First-principles data

Q: What does GGA-PBEsol give for the (001) surface of Rh3Te4 (C2/m) (11.8 Å film)?
A: The average distance from each atom to its closest neighbor is 2.596 angstrom, the slab thickness between the outermost nuclei is 10.99 angstrom and the minimum distance between any two atoms is 2.564 angstrom.

Q: What does SevenNet-0+D3(BJ) (machine-learned potential) give for YIn2Cu3O6 (yttrium indium copper oxide) (C2/m, no. 12)?
A: The heat of formation is -1.56 eV/atom.

Task: estimate the rev-vdW-DF2 result for the rock-salt InP (110) surface (5.8 Å thick).
Answer: E_vac − EF 4.84 eV
Measurements on InP (F-43m) find a work function of 4.65 eV ((110) face).

Task: estimate the GGA-PBEsol result for a neutral Cl vacancy in a sheet of AlCl3 (32-atom cell, Al-rich).
Answer: defect formation enthalpy ΔHf 1.83 eV

Q: What does HSE give for the Sc2Sb2SeTe5 (010) surface (Cm, no. 8) (8.0 Å thick) (remark: doubtful: the step to a band edge, which was taken from another method's bands, may not hold here)?
A: The ionization energy is 5.14 eV.

Q: What does GGA-PBEsol give for a Nb-on-Zr substitution (NbZr) in Sr2ZrTiO6 (strontium zirconium titanium oxide) (I4/m, no. 87) (substituted fraction x = 1/4) (remark: doubtful)?
A: The total magnetization of the cell is 0.254 μ_B and the largest local spin magnetic moment μ_spin is 0.029 μ_B.

Task: estimate the r²SCAN result for a Sn-on-Sb substitution (SnSb) (next to 2 Al and 2 Ga) in Ga3AlSb4 (gallium aluminum antimonide) (Pmm2, no. 25) (substituted fraction x = 1/16) (remark: doubtful).
Answer: substitution energy E_sub 0.92 eV

Q: What does LAK give for the (100) facet of Ga2AlAs3 (gallium aluminum arsenide) (I-4m2, no. 119) (6.1 Å thick) (remark: doubtful: it includes the strain energy of another functional's geometry)?
A: The surface energy is 0.82 J/m2.

Task: estimate the PBE+D3(BJ) result for Hg2ZnCdTe4 (mercury zinc cadmium telluride) (I-42m, no. 121) (remark: doubtful: it includes the strain energy of another functional's geometry).
Answer: enthalpy of mixing ΔH_mix from the P-4m2 end members HgZnTe2 and HgCdTe2 -1.678 meV per atom

Q: What does r²SCAN give for a Se-on-Cl substitution (SeCl) in CsO3Cl (P21/m, no. 11) (with 25% selenium)?
A: The lattice parameter a is 5.232 angstrom, the lattice parameter b is 6.058 angstrom, the lattice parameter c is 7.290 angstrom, the average nearest-neighbor distance at the 3-coordinate dopant site is 1.666 angstrom and the ΔV/V (per-atom volumes) is 1.254 %.

Q: What does GGA-PBE give for the (010) facet of TaVH (tantalum vanadium hydride) (Cm, no. 8) (6.4 Å thick)?
A: The calculated bandgap is 0.00 eV.

Q: What does EAM (force field) give for the (10-10) surface of TaCu (R-3m) (5.6 Å film)?
A: The surface energy is 2.03 J/m2.